Simulation summary

According to GGA-PBE, monoclinic Ge5HfN8 (Pm, #6) has a calculated band gap of 1.26 eV.
At the GGA-PBE level, trigonal ScYAl2O6 (scandium yttrium aluminum oxide) (P-3m1, #164) (under 2.5 GPa pressure) shows a hole mass (harmonic mean over directions) of 1.190 m_e.
At the SevenNet-0 (machine-learned potential) level, monoclinic intermetallic PtCu5 (C2/m, #12) shows a volume of 12.6 Å³/atom.
According to MACE-MPA-0 (machine-learned potential), pyrochlore Hg2Nb2O7 (+0.5% isotropic strain within the (001) plane) has a lowest optical phonon at the zone centre (negative if imaginary) of -141.4 cm⁻¹.
In the lab, unstrained Fe3O4 (Fd-3m) shows a volume of 10.56 Å³/atom (diffraction). At the CHGNet 0.3.0 (machine-learned potential) level, magnetite (Fe3O4) (uniaxial strain ε = -1.2% along [111]) (remark: not the ground state) shows a volume of 11.1 Å³/atom.
According to GGA-PBEsol, a sheet of Pb3GeSSe2Te (+0.75% uniaxial strain along a shortest lattice vector) (remark: doubtful) has an electron affinity of 3.68 eV.
According to LAK, tetragonal BaTiO3 (P4mm, #99) (+3% isotropic strain within the (100) plane) has a hole mass (harmonic mean over directions) of 1.323 m_e, an energy relative to the unstrained cell of 12.76 meV/atom and a mean in-plane stress, positive in tension of 5.146 GPa.
According to rev-vdW-DF2, trigonal Mo2SSe3 (P-3m1, #164) (P-3m1 ordering, 5% unlike pairs) has a calculated band gap of 0.41 eV.
According to GGA-PBE, monoclinic SnSi2O6 (C2, #5) (uniaxial strain ε = -1% along [100]) has a calculated band gap of 3.25 eV.
At the WC level, rhombohedral Hg2Mg3S4Se (R3m, #160) (remark: doubtful: it includes the strain energy of another functional's geometry) shows a formation energy of -0.90 eV/atom.
In experiments on SrTiO3 (Pm-3m) at ambient pressure, the volume is 11.85 Å³/atom (diffraction). At the PET-OMat-S (machine-learned potential) level, SrTiO3 (P4mm) (at 5 GPa) shows a volume of 11.9 Å³/atom.
At the revPBE+D3(BJ) level, orthorhombic Ge3CO8 (Cmmm, #65) shows a hole mass (harmonic mean over directions) of 1.549 m_e.